Simulation summary

[DFT (PBEsol)] Ba2AuO4 [I4/mmm]: lowest optical phonon frequency at Γ (imaginary shown as negative) = 84.66 1/cm
[HSE06 hybrid DFT] Y3Ru2Au(110) slab [P4/mmm], 12.0-Å-thick slab: work function Φ = 3.51 eV
[r2SCAN+SOC] ordered TaW2.5Mo0.5 [Pbam]: average DOS within approximately ±0.4 eV of the Fermi level = 0.387 states/eV per atom
[HSE12] Fe3Ga2 [R-3m]: average DOS within approximately ±0.2 eV of the Fermi level = 0.193 states/eV per atom, spin polarization near EF = -13.38 %, highest spin moment of any atom = 2.979 μB
[r2SCAN+rVV10] Ti8C3N2 [C2/m], neutral C vacancy (site 1 of 2), 26-atom cell: average DOS within approximately ±0.4 eV of the Fermi level = 0.590 states/eV per atom
[r2SCAN meta-GGA] Ba2Pt6AlP [R-3m], (11-20) surface, 13.1 Å film: surface energy γ = 1.08 J/m2
[DFT (PBEsol)] ZrNb2WN4 [P3m1] (remark: without LO-TO splitting): highest optical phonon frequency at Γ = 651 1/cm
[HSE06 hybrid DFT] MgZrAl, (10-10)-cut slab, about 14 Å thick, orientation given in the ordered crystal's axes, with gallium in place of the outermost aluminum (remark: doubtful: the average over energy may be far from the value at the Fermi level itself, and can even change the other way): average DOS within approximately ±0.2 eV of the Fermi level = 0.632 states/eV per atom
[rVV10] TaMn2S6 [C2/m], two-dimensional crystal, 2-layer-thick film (remark: doubtful: the k-mesh, or the interpolation on it, may be too coarse): total magnetic moment per atom = 0.58 Bohr magnetons per atom
[PET-OMat-S (machine-learned potential)] CaZn [R-3m], (11-20) surface, 4.3 Å film: surface energy γ = 0.59 J/m2
[DFT (PBEsol)] CuPN2 [I-42d], Pd-for-Cu substitution (PdCu), 1 out of 16: total spin moment ms of the cell = 1 μB, highest spin moment of any atom = 0.476 μB
[DFT-LDA] RuWO5(110) slab [Pmma], 6.7-Å-thick slab (remark: doubtful: it includes the strain energy of another functional's geometry): surface energy γ = 2.00 J/m2
[PET-OMat-S (machine-learned potential)] Yb5Cu2Cd [I4/mcm], neutral Cd antisite on the Yb site (CdYb) (14-fold site), 32-atom host supercell, chemical potentials taken from the elemental phases (remark: doubtful: it relaxed to a cell whose proportions differ from the given one's by over 8%): formation enthalpy = -0.39 eV
[PET-OMat-S+D3(BJ) (machine-learned potential)] PtI2Br [C2/c]: modulus of rigidity (Hill average) = 12.17 GPa, modulus of elasticity (Hill average) = 31.01 GPa, largest normal-mode wavenumber at the simulation cell's Brillouin-zone center = 210.7 1/cm, energy relative to the composition-weighted average of PtI3 and PtBr3 in their C2/c forms = 24.90 meV atom⁻¹, Poisson's ratio (Hill) = 0.274, isotropic aggregate VP = 2.339 km s⁻¹
[HSE06+D3] ordered ZrSnS3.5Se0.5 [Pm]: cell length a = 6.100 Å, cell parameter along the b axis = 7.319 Å, unit-cell parameter c = 6.440 Å, ρ_calc = 4.179 g/cc, average nearest-neighbor distance = 2.548 Å, interaxial angle β in the conventional cell = 91.74 °
[DFT (PBEsol)] Hf6PtSe2 [P-62m]: incompressibility = 143 GPa
[HSE12s] laitakarite (Bi4Se3) [R-3m]: theoretical gap between the highest occupied and lowest unoccupied levels = 0.000 eV
[BEEF-vdW] BaMoF6 [R-3m] (remark: doubtful: it includes the strain energy of another functional's geometry): enthalpy of formation = -3.15 eV/atom
[rev-vdW-DF2] Hf2TaS4Se2 [P-1], Sb substituting for Se, 1 in 8: average DOS within approximately ±0.4 eV of the Fermi level = 0.296 states/eV per atom
[N12] Pd4Ni2Ge2Si [Amm2]: average DOS within approximately ±0.2 eV of the Fermi level = 0.263 states/eV per atom
[MACE-MPA-0 (machine-learned potential)] ZrFe2OsB2 [Cmmm]: modulus of rigidity (Hill average) = 133.6 GPa, modulus of elasticity (Hill average) = 338.6 GPa, largest normal-mode wavenumber at the simulation cell's Brillouin-zone center = 702.6 1/cm, Poisson's ratio (Hill) = 0.268, isotropic aggregate VP = 6.453 km s⁻¹, vt (polycrystal) = 3.635 km s⁻¹
[DFT (PBEsol)] RhNiCu4 [P4/mmm], (110) surface, 7.3 Å film: work function Φ = 4.91 eV
[DFT (PBEsol)] delta-Cr, substitutional Co atom (CoCr) (12-fold site), 1 out of 32: ΔE_sub = -0.19 eV
[DFT (PBEsol)] cubic spinel Ge3N4, Ta-for-Ge substitution (TaGe) (4-fold site), 1 out of 12: ΔE_sub = -0.68 eV
[HSE06 hybrid DFT] LiScSi2O6 pyroxene [C2/c]: cell length a = 9.805 Å, cell parameter along the b axis = 9.005 Å, unit-cell parameter c = 5.366 Å; vs measured: a = 9.805, b = 8.949, c = 5.358 Å (powder, 295 K, X-ray diffraction, on the paper's own axes)
[PET-OMAD-S (machine-learned potential)] AgGaS2 [Fdd2]: atomic volume = 21.0 Å³ per atom; vs measured: AgGaS2 (I-42d): volume = 21.30 Å³/atom (diffraction)
[r2SCAN meta-GGA] HfTi6Sn4 [R-3m], neutral Ti antisite on the Hf site (TiHf), cell size N_atoms = 44: maximum atomic displacement in the host lattice = 0.081 Å
[DFT (PBEsol)] D022 VAl3 [I4/mmm]: cell length a = 3.739 Å, unit-cell parameter c = 8.249 Å; vs measured: a = 3.78, c = 8.321 Å (diffraction)
[MACE-MPA-0 (machine-learned potential)] Ti4Ir2Co [R-3m]: modulus of rigidity (Hill average) = 54.90 GPa, modulus of elasticity (Hill average) = 148.1 GPa, C11 = 234.7 GPa, C12 = 123.9 GPa, C13 = 128.4 GPa, C33 = 237.6 GPa
[r2SCAN meta-GGA] CsSnSe3 [P-1]: cell length a = 7.160 Å, cell parameter along the b axis = 7.692 Å, unit-cell parameter c = 8.084 Å, ρ_calc = 4.460 g/cc, average nearest-neighbor distance = 2.752 Å, average bond length from Sn to its 5 closest atoms = 2.643 Å; vs measured: density = 4.762 g/cm³ (triclinic, single crystal, X-ray density)
[r2SCAN meta-GGA] Hf3TiNb2CoSb2 [Amm2]: enthalpy of formation = -0.37 eV/atom
[DFT (PBEsol)] AlB2-type ThSi2, neutral Si self-interstitial (Si_i), 24-site supercell, μ_Si at the Si-rich limit: formation enthalpy = 3.48 eV